| Formula | Space group | System | Theory | Remark | Result | experiment |
|---|---|---|---|---|---|---|
| cubic MgCNi3 | Pm-3m | under 12 GPa pressure | DFT (PBEsol) | - | density of electronic states g(E) within roughly 0.2 eV on either side of the Fermi level 0.839 states/eV per atom; Drude plasma energy ħω_p averaged over directions 3.523 eV; directionally averaged resistivity–mean free path product 10.45 10⁻¹⁶ Ω m² | MgCNi3 (Pm-3m) at ambient pressure: plasma energy 2.11 eV (polycrystal, 300 K, Drude-Lorentz fit to infrared conductivity) |
| tetragonal NaAlGe | P4/nmm | - | DFT (PBEsol) | doubtful | phonon-limited in-plane resistivity ρab at room temperature 83.50 μΩ cm; phonon-limited resistivity along the c axis at room temperature 2069 μΩ cm; electron-phonon coupling constant λ 0.350; electronic MFP λe (T = 300 K) 6.229 nm | resistivity 300 μΩ cm (anti-PbFCl type, tetragonal, single crystal, in the basal plane, 300 K, four-terminal resistivity) |
| B2 RuAl | - | biaxially strained by +2.4% in the (001) plane | r2SCAN meta-GGA | - | ab-plane ρ × λ 6.030 10⁻¹⁶ Ω m²; ρλ product along [001] 5.247 10⁻¹⁶ Ω m²; mean biaxial stress (tension positive) 7.857 GPa | - |
| rhombohedral Ti2CAs | R-3m | - | DFT (PBEsol) | - | electrical resistivity at 300 K 67.8 μΩ cm | - |
| cubic YCd | Pm-3m | - | DFT (PBEsol) | without LO-TO splitting | maximum zone-center phonon frequency (no LO-TO splitting) 130 cm^-1 | - |
| zinc-blende CdTe | - | biaxially strained by -0.5% in the (110) plane | AM05+SOC | - | volume per atom 34.6 Å3/atom | unstrained CdTe (F-43m): volume 34.01 Å³/atom (diffraction) |
| tetragonal SnO2 | I-42d | - | PET-OMAD-S (machine-learned potential) | - | volume per atom 21.8 Å3/atom | SnO2 (P42/mnm): volume 11.91 Å³/atom (diffraction) |
| O1-LiTiS2 | - | - | DFT-LDA | - | density of electronic states g(E) within roughly 0.2 eV on either side of the Fermi level 0.473 states/eV per atom; ⟨vF⟩ 4.008 10⁵ m/s | - |